Compound & Space group & Theory & Remark & Result & observed \\
\hline
Ga2TeSe & R3m & PBE+D3(BJ) & doubtful & ρ 5.268 g/cm3; unit cell dimension c 24.33 Å & - \\
ZrHf$_2$SiO$_8$ & I-4m2 & DFT-PBEsol & - & ρ 6.957 g/cm3; mean nearest-neighbor separation 1.842 Å; length of lattice vector a 6.723 Å; unit cell dimension c 6.382 Å; mean distance between the zirconium site and the 4 closest atoms 1.916 Å & - \\
AuNi$_4$Mn$_2$Si & R-3m & DFT-PBEsol & - & ρ 9.973 g/cm3; mean nearest-neighbor separation 2.380 Å; length of lattice vector a 4.051 Å; unit cell dimension c 20.02 Å; mean distance between the gold site and the 14 closest atoms 2.695 Å & - \\
CdBe$_3$S$_2$Se$_2$ & R3m & DFT-PBEsol & - & ρ 4.195 g/cm3; mean nearest-neighbor separation 2.186 Å; length of lattice vector a 3.653 Å; unit cell dimension c 37.14 Å; mean distance between the cadmium site and the 4 closest atoms 2.554 Å & - \\
Ge$_4$SnS$_3$Te$_2$ & I4mm & DFT-r2SCAN & - & ρ 4.949 g/cm3; mean nearest-neighbor separation 2.622 Å; length of lattice vector a 3.915 Å; unit cell dimension c 33.30 Å; mean distance between the germanium site and the 6 closest atoms 2.823 Å & - \\
LaSb$_2$ & Cmce & DFT-PBEsol & - & ρ 7.178 g/cm3; mean nearest-neighbor separation 3.045 Å; length of lattice vector a 6.322 Å; lattice parameter b 6.205 Å; unit cell dimension c 18.04 Å; average distance from the Sb site to its first coordination shell 3.405 Å & a = 4.42, c = 18.56 Å (diffraction, on the paper's own axes) \\
GaAgO$_2$ & I-42d & DFT-PBE & - & ρ 6.163 g/cm3; mean nearest-neighbor separation 2.006 Å; length of lattice vector a 5.149 Å; unit cell dimension c 8.521 Å; mean distance between the oxygen site and the 4 closest atoms 2.138 Å & - \\
K2Li8NbSbO10 & P1 & DFT-PBEsol & - & ρ 3.550 g/cm3; mean nearest-neighbor separation 1.990 Å; length of lattice vector a 5.792 Å; lattice parameter b 5.895 Å; unit cell dimension c 8.109 Å; mean distance between the antimony site and the 5 closest atoms 1.989 Å & - \\